DFT results

When a neutral S interstitial in BaMgSiS4 (P21/m) (28-atom cell) is calculated with DD-r2SCANH, the calculated widest gap in the density of states around E_F is 4.716 eV and the calculated occupied-unoccupied gap is 4.716 eV.
When a neutral O interstitial in MgZrGe2O7 (C2) (33-atom cell) is calculated with r2SCAN (remark: doubtful), the calculated widest gap in the density of states around E_F is 2.865 eV.
When KAgCl3 (C2/c) is calculated with HSE06, the calculated widest gap in the density of states around E_F is 3.363 eV and the calculated occupied-unoccupied gap is 0.000 eV.
When a Se(S) center (site 1 of 3) in Mo4S3Te5 (P1) (substituted fraction x = 1/6) is calculated with rev-vdW-DF2, the calculated widest gap in the density of states around E_F is 0.332 eV and the calculated occupied-unoccupied gap is 0.332 eV.
When a neutral Li vacancy (site 1 of 6) in Li3TaO4 (P2/c) (48-atom cell) is calculated with vdW-DF, the calculated widest gap in the density of states around E_F is 4.064 eV and the calculated occupied-unoccupied gap is 0.252 eV. Experiment gives undoped Li3TaO4 (alloy, Fm-3m) a band gap of 4.65 eV.
When a Mg(Zn) center in zinc fluorotitanate (ZnTiF6) (R-3) (substituted fraction x = 1/4) is calculated with HSE06, the calculated widest gap in the density of states around E_F is 6.808 eV and the calculated occupied-unoccupied gap is 6.808 eV.
We ran PBEsol on a Fe(La)^{0} center in LiLa2FeO6 (R-3) (supercell size: 40 atoms) (remark: not the ground state) and found that its calculated widest gap in the density of states around E_F is 0.415 eV and its calculated occupied-unoccupied gap is 0.415 eV.
When a Cu(Sn) center in tetragonal SnTiO3 (substituted fraction x = 1/8) is calculated with HSE06, the calculated widest gap in the density of states around E_F is 2.014 eV, the calculated occupied-unoccupied gap is 2.014 eV, the cell spin magnetic moment is 1 Bohr magnetons and the largest local spin magnetic moment μ_spin is 0.708 Bohr magnetons. When undoped SnTiO3 (R-3) is measured, the band gap is 1.82 eV (powder, diffuse reflectance).
We ran HSE06 on a V(Pb)^{0} center in K2PbZrSe4 (P2/m) (supercell size: 32 atoms) and found that its calculated widest gap in the density of states around E_F is 1.028 eV and its calculated occupied-unoccupied gap is 0.404 eV.
When CdZn3Se4 (R3m) is calculated with PBEsol, the calculated widest gap in the density of states around E_F is 0.767 eV and the calculated occupied-unoccupied gap is 0.767 eV. As measured, CdZn3Se4 (alloy, F-43m) has a band gap of 2.46 eV (film, 15 K, photoluminescence).
We ran PBEsol on a Hg(Zn) center in CdZnTe2 (P3m1) (substituted fraction x = 1/9) and found that its calculated widest gap in the density of states around E_F is 0.611 eV and its calculated occupied-unoccupied gap is 0.611 eV.
We ran r2SCAN+rVV10 on an Y(Bi) center in GeBi2Te4 (R-3m) (x_Y = 25%) and found that its calculated widest gap in the density of states around E_F is 0.834 eV and its calculated occupied-unoccupied gap is 0.834 eV. Measurements on undoped GeBi2Te4 (R-3m) find a band gap of 0.18 eV.
We ran PBE0 on a V(Ge)^{0} center (6-fold site) in CdZnGeO4 (Cm) (supercell size: 28 atoms) (remark: doubtful) and found that its calculated widest gap in the density of states around E_F is 1.916 eV.
When a V(S)^{0} center (next to 1 Ac, 3 Na and 2 Y) in Na2AcYS4 (P2/m) (supercell size: 32 atoms) is calculated with r2SCAN50, the calculated widest gap in the density of states around E_F is 3.127 eV and the calculated occupied-unoccupied gap is 2.594 eV.
When BaCF (C2/m) is calculated with PBE0, the calculated widest gap in the density of states around E_F is 5.397 eV and the calculated occupied-unoccupied gap is 5.397 eV.
When Ni substituting for Ti in LiNbO3-type MgTiO3 (R3c) (1 in 8) is calculated with PBEsol (remark: doubtful), the calculated widest gap in the density of states around E_F is 1.587 eV. As measured, undoped MgTiO3 (R-3) has a band gap of 3.7 eV (298 K).